Simulation summary

## MgPd (space group Pm-3m), on the lattice of MgAg
PBE results
remark: without LO-TO splitting
highest-frequency Γ mode without LO–TO splitting: 180 cm-1

## SiO2 (space group P6322), at a pressure of 2 GPa
Tersoff (force field) results
remark: without LO-TO splitting
highest-frequency Γ mode without LO–TO splitting: 1266 cm-1
measured: SiO2 (rutile (stishovite), P42/mnm) at ambient pressure: highest zone-centre phonon 967 cm⁻¹ (Raman scattering)